Simulation summary

| Crystal | Space group | System | Method | Remark | Atomic volume [Å^3/atom] | expt. |
|---|---|---|---|---|---|---|
| ZnHfO₃ | R3c, rhombohedral | - | MACE-MPA-0 (machine-learned potential) | doubtful | 12 | - |
| MnO | I4̄m2, tetragonal | -0.75% isotropic strain within the (001) plane | SevenNet-0 (machine-learned potential) | doubtful: it relaxed to a cell whose proportions differ from the given one's by over 8% | 14 | unstrained MnO (Fm-3m): volume 11.02 Å³/atom (diffraction) |
| stannite-type Cu₂ZnGeTe₄ | - | +1.6% isotropic strain within the (001) plane | PBE+D3(BJ) | - | 28 | - |
| CuBiOTe | P4/nmm, tetragonal | -0.5% isotropic strain within the (001) plane | MS2 | - | 19 | - |
| Mo3Ga | Cmmm | - | r2SCAN | - | 16 | Mo3Ga (Pm-3n): volume 15.11 Å³/atom (300 K, diffraction) |
| In2GaAlN4 | P3m1 | P3m1 order with 20% unlike pairs | MACE-MPA-0+D3(BJ) (machine-learned potential) | - | 13 | - |
| FeCo₂B | Pnma, orthorhombic | - | PBEsol | - | 9 | - |
| CuAlAsCl | R3m, rhombohedral | +1.2% isotropic strain within the (0001) plane | PBEsol | - | 22 | - |
| Nb₃N₅ | Cmcm, orthorhombic | - | CHGNet 0.3.0 (machine-learned potential) | - | 13 | - |
| Mg4CuGaO6 | P2/m | at 2 GPa | SevenNet-l3i5 (machine-learned potential) | - | 10 | - |
| LiCaSb | P4/nmm | +3% biaxial strain in the (001) plane | PBEsol | - | 25 | - |
| Ba₂YCu₃O₈ | P4/mmm, tetragonal | - | r2SCAN | - | 12 | - |